Computed values

(0001)-oriented Ir3Al4 surface (space group R-3m, no. 166), 6.7 Å thick film; DFT-PBEsol; computed VBM–CBM gap 0.00 eV
ZrReSe4 (space group C2/m, no. 12), two-dimensional structure, 1-layer-thick film; DFT-HSE06; computed VBM–CBM gap 0.00 eV
(100)-oriented Al5AsSb4 surface (space group Imm2, no. 44), 4.3 Å thick film; MS-PBEl; computed VBM–CBM gap 1.78 eV
In2Sb2S3Te3 (space group Pm), sheet, 2 layers; HSE06+D3(BJ); computed VBM–CBM gap 0.00 eV
CrP4, (001) thin film, about 11 Å thick, with antimony in place of the outermost phosphorus; vdW-DF-cx; computed VBM–CBM gap 0.00 eV
NbWS3Se (space group Pm, no. 6); rev-vdW-DF2; computed VBM–CBM gap 0.00 eV
PbHfO3 (space group R-3), (11-20) surface, 5.6 Å film; HSE12s; computed VBM–CBM gap 4.01 eV; vs lab value: bulk PbHfO3 (perovskite, Pbam): band gap 3.4 eV (optical measurement)
(110)-oriented ZnO surface (space group I4cm, no. 108), 9.0 Å thick film; r2SCAN+rVV10; computed VBM–CBM gap 1.74 eV; vs lab value: bulk ZnO (phase not stated): band gap 3.2 eV (probably optical gap)
ScGa3N4 (space group P-43m, no. 215); DFT-PBEsol; computed VBM–CBM gap 2.36 eV
MgZnSn2P4O16 (space group C2/m); DFT-HSE06; computed VBM–CBM gap 4.78 eV
(010)-oriented HfNiSi3 surface (space group Cmmm, no. 65), 10.1 Å thick film; optPBE-vdW; computed VBM–CBM gap 0.00 eV
(100)-oriented LaCoBC surface (space group P4/nmm, no. 129), 9.3 Å thick film; HISS; computed VBM–CBM gap 0.00 eV
Rb3TlTa2S2Br10 (space group Pmm2, no. 25); DFT-HSE06; computed VBM–CBM gap 2.71 eV
(101)-oriented RhIn2 surface (space group I4/mcm, no. 140), 8.6 Å thick film; DFT-PBEsol; computed VBM–CBM gap 0.00 eV
(100)-oriented BaIrGe surface (space group P4/nmm, no. 129), 10.5 Å thick film; DFT-r2SCAN; computed VBM–CBM gap 0.00 eV
(101)-oriented Ti5GaSb2 surface (space group I4/mcm, no. 140), 4.6 Å thick film; DFT-HSE06; computed VBM–CBM gap 0.00 eV
(001)-oriented RuPd2NiGe2 surface (space group P4_2/nmc, no. 137), 12.7 Å thick film; DFT-HSE06; computed VBM–CBM gap 0.00 eV
(110)-oriented MnAl surface (space group Pm-3m, no. 221), 10.3 Å thick film; HSE12s; computed VBM–CBM gap 0.00 eV
Sr2Ni3, (110) thin film, about 9 Å thick, with calcium in place of the outermost strontium; DFT-HSE06; computed VBM–CBM gap 0.00 eV
Zr2VCo3 (space group P63/mmc); AM05; computed VBM–CBM gap 0.00 eV
BaSrF2, (11-20) film, about 9 Å thick (on the ordered crystal's own axes); DFT-PBEsol; computed VBM–CBM gap 0.00 eV
Sc2FeAl4Ge2 (space group I4/mmm), (101) surface, 7.8 Å film; rev-vdW-DF2; computed VBM–CBM gap 0.00 eV
K5Li3O4 (space group P-43m, no. 215); DFT-HSE06; computed VBM–CBM gap 3.46 eV
Mg6Si3Ge (space group Amm2, no. 38); DFT-PBEsol; computed VBM–CBM gap 0.00 eV
Y2IrGe (space group P2_1/m, no. 11); DFT-HSE06; computed VBM–CBM gap 0.00 eV
(010)-oriented AgCu5 surface (space group Cmmm, no. 65), 21.9 Å thick film; DFT-HSE06; computed VBM–CBM gap 0.00 eV
(100)-oriented Zr3Ta2C5 surface (space group C2/m, no. 12), 14.0 Å thick film; AM05; computed VBM–CBM gap 0.00 eV
Ag2Zn2AlGaSe6 (space group P1, no. 1); BEEF-vdW; computed VBM–CBM gap 0.23 eV
Bi2Sb4S3Te6 (space group Cm, no. 8), two-dimensional structure, 2 monolayers; HISS; computed VBM–CBM gap 0.91 eV
Ge4Sn4SeS3Te4 (space group Pm); DFT-HSE06; computed VBM–CBM gap 0.35 eV
(110)-oriented Rh4PdAl5 surface (space group P4/mmm, no. 123), 4.2 Å thick film; SG4; computed VBM–CBM gap 0.00 eV
Hf3TiS8 (space group R-3m); DFT-r2SCAN; computed VBM–CBM gap 0.47 eV